## La5AgPb3 in P63/mcm, Ba_{La} (14-fold site), 1 out of 20
PBEsol results
substitution energy: 0.4 eV

## SrMg5Bi4 in P-3m1, neutral Mg vacancy (6-fold site), 40-atom cell
r2SCAN results
mean outward shift of the defect site's first shell of neighbours: 0.037 Å
largest shift of a host atom: 0.097 Å

## Rb2TiCl4Br2 in I4/mmm, (100) surface, 14.3 Å film
HISS results
ionization potential: 8.1 eV

## Pd3Ni5 in Cmmm
EAM (force field) results
bulk modulus: 147 GPa

## TaReSi in P31m, Va_{Si}× (9-fold site), 27 atoms per supercell
rev-vdW-DF2 results
density of states within about 0.4 eV of the Fermi level: 0.435 states/eV per atom

## MnFeAs in F-43m, (110) surface, 3.8 Å film
MS-PBEl results
remark: doubtful
magnetic moment: 0.7 μB/atom

## Pd9CuIn2 in P4/mmm, neutral In-on-Pd antisite (site 1 of 4), 24-atom cell
r2SCAN results
density of states within about 0.4 eV of the Fermi level: 0.684 states/eV per atom

## MnSe2O5 in C2/c
HSE06 results
lattice constant a: 8.029 Å
lattice constant b: 10.96 Å
lattice constant c: 5.962 Å

## Be3HgTe4 in P-43m
r2SCAN results
volume: 26 Å³/atom

## TlNbOF4 in C2, (100) facet, 9.3 Å slab
HSE06 results
remark: doubtful: it includes the strain energy of another functional's geometry
surface energy: 0.1 J/m2

## orthorhombic Cu3Ge, (001) facet, 13.5 Å slab
r2SCAN+SOC results
remark: doubtful: it includes the strain energy of another functional's geometry
surface energy: 1.0 J/m2

## AgAlTe2 in I-42d
LDA results
calculated widest gap near the Fermi level: 0.970 eV
calculated gap between filled and empty levels: 0.970 eV
measured: band gap = 2.35 eV

## L12 Ni3Fe in Pm-3m
PBEsol results
density of states within about 0.4 eV of the Fermi level: 0.869 states/eV per atom
spin polarisation near the Fermi level: -59.85 %
largest spin moment on one atom: 2.832 μB
measured: ordered moment = 2.97 μB (Cu3Au type, for Fe, ordered, neutron diffraction)

## Li2GeZrSe4 in P2/m
MACE-MPA-0 (machine-learned potential) results
formation energy: -1.0 eV/atom

## Hf2Nb2Zn in I4/mmm, (110) surface, 7.0 Å film
LDA results
calculated band gap: 0.0 eV

## Mg2AuAg in Fm-3m, Cd_{Mg}, 1 out of 16
AM05 results
remark: doubtful: it includes the strain energy of another functional's geometry
substitution energy: 0.5 eV

## CPb3 in Pmmn
PBEsol results
volume: 28 Å³/atom

## Ir2ZnAl, (110) film, about 13 Å thick, with Sc for the outermost Ir
PBEsol results
work function: 2.9 eV

## HfZr3Ir4Ni4 in Cm
HSE06 results
density of states within about 0.4 eV of the Fermi level: 0.540 states/eV per atom
energy of mixing from HfIrNi and ZrIrNi in the Cmcm structure: 0.118 meV/atom

## Sc3AlO6 in Cmc21
HSE06 results
calculated widest gap near the Fermi level: 6.024 eV
calculated gap between filled and empty levels: 6.024 eV

## FeCoAl2 in Fm-3m
HISS results
calculated band gap: 0.0 eV

## CdMn2Br6 in P-31m, sheet, 1 layer
rVV10 results
electron effective mass: 1.66 m_e

## Sr2NiTaO6 in I4/m, La_{Sr}, 1 out of 8
r2SCAN results
density of states within about 0.4 eV of the Fermi level: 0.124 states/eV per atom
spin polarisation near the Fermi level: 93.85 %
net spin moment of the cell: 5 μB
largest spin moment on one atom: 1.157 μB

## MgNi5, (010) thin film, about 11 Å thick, with gold in place of the outermost nickel
PBEsol results
density of states within about 0.2 eV of the Fermi level: 0.945 states/eV per atom
spin polarisation near the Fermi level: -53.94 %
largest spin moment on one atom: 0.469 μB

## In2TiF6 in C2/m, Cl_{F} (site 1 of 2), 1 out of 18
r2SCAN results
calculated widest gap near the Fermi level: 1.478 eV
calculated gap between filled and empty levels: 1.478 eV

## TaFeSi in Pnma, Mo_{Ta}, 1 out of 8
r2SCAN results
density of states within about 0.4 eV of the Fermi level: 0.628 states/eV per atom

## Nb2MoGa2 in P4/mbm, (101) facet, 7.8 Å slab
PBEsol results
work function: 4.1 eV

## Ga2AlP3 in C2
PET-OMat-S (machine-learned potential) results
volume: 21 Å³/atom

## Co2PdSe4 in C2/m
SCAN results
calculated band gap: 0.0 eV

## CoRe2O8 in P-3
PBEsol+DMFT results
largest lasting moment of a d shell in the paramagnet: 2.778 μB
largest instantaneous moment of a d shell: 2.833 μB

## Cd4Zn3S6Se in R3m, neutral S vacancy (site 6 of 6), 42-atom cell, from the pure elements
optPBE-vdW results
remark: doubtful: it includes the strain energy of another functional's geometry
formation energy: 2.3 eV

## Ba4PtO6 in R-3c, neutral Ba interstitial, 44-atom cell, from the pure elements
SCAN+rVV10 results
remark: doubtful: it includes the strain energy of another functional's geometry
formation energy: 2.8 eV